Q: What does HSE06 hybrid DFT give for a (11-20) film of CoCu2Al (thickness of about 8 Å, with substitution of the outermost Al by Sn)?
A: The calculated Eg is 0.00 eV.

Q: What does DFT (PBEsol) give for the (11-20) surface of Ir3Ni (P-6m2) (4.0 Å film)?
A: The surface energy per unit area is 3.14 J/m².

Q: What does r2SCAN meta-GGA give for a K dopant on a La site (KLa) in La2Fe2Al2C (C2/m) (site fraction 1/8)?
A: The a is 11.32 Å, the b is 4.197 Å, the lattice parameter c is 7.507 Å, the average distance from the impurity site to the 2 nearest atoms is 2.976 Å and the volume change per atom is 0.343 %.

Task: estimate the PET-MAD-S 1.6 (machine-learned potential) result for a neutral Nb-on-Ta antisite defect (NbTa) (site 2 of 3) in Ta5Nb7 (Cmmm) (24-atom cell, Nb-rich growth conditions).
Answer: E_form -0.01 eV

Q: What does HSE06 hybrid DFT give for the (010) surface of YTaN2O (Pmc21) (12.2 Å film)?
A: The surface energy per unit area is 0.85 J/m².

Q: What does PET-OMat-S (machine-learned potential) give for a S dopant on a Se site (SSe) in YScSe2 (R-3m) (site fraction 1/14)?
A: The substitutional energy is -0.69 eV.

Q: What does HSE06 hybrid DFT give for a neutral Bi-on-Te antisite defect (BiTe) (next to 2 Bi and 1 Sb) in a sheet of Bi2Sb2S3Te3 (20-atom simulation cell) (remark: doubtful)?
A: The total spin moment per cell is 0.500 μB and the largest atomic spin magnetic moment is 0.070 μB.

Q: What does SOGGA give for ZrTi3Ge3Si5 (P2)?
A: The density of states N(E) averaged over approximately EF ± 0.4 eV is 0.379 states/eV per atom.

Q: What does HSE06@PBE give for δ-Ga2O3?
A: The calculated largest gap near EF is 4.146 eV and the calculated energy separation between the highest filled and lowest empty states is 4.146 eV.
When Ga2O3 (β, C2/m) is measured, the band gap is 4.8 eV (298 K).

Task: estimate the rMS-RPBEl result for IrCuAl2 (Cmme).
Answer: density of states N(E) averaged over approximately EF ± 0.4 eV 0.086 states/eV per atom

Task: estimate the TM result for a sheet of ScAgP2Se6.
Answer: calculated largest gap near EF 1.776 eV and calculated energy separation between the highest filled and lowest empty states 1.776 eV

Task: estimate the MACE-MPA-0 (machine-learned potential) result for CsCl-type NpAs (Pm-3m).
Answer: average volume per atom 21.4 A^3/atom
Measurements on NpAs (Fm-3m) find a volume of 24.67 Å³/atom (diffraction).

Task: estimate the HSEsol result for a neutral Sc-on-vanadium antisite defect (Sc(V)) in ScV2B6 (P6/mmm) (27-atom simulation cell).
Answer: density of states N(E) averaged over approximately EF ± 0.4 eV 0.190 states/eV per atom

Q: What does r2SCAN+D3(BJ) give for BaCuSb (P63/mmc)?
A: The average volume per atom is 28.6 A^3/atom.

Task: estimate the HSE06 hybrid DFT result for the Li2TeF6(11-20) surface (P-31m) (film thickness 10.1 Å).
Answer: electron affinity (EA) 2.53 eV

Q: What does HISS give for the YGeS(100) surface (I4/mmm) (film thickness 7.5 Å) (remark: doubtful)?
A: The vacuum work function is 4.81 eV.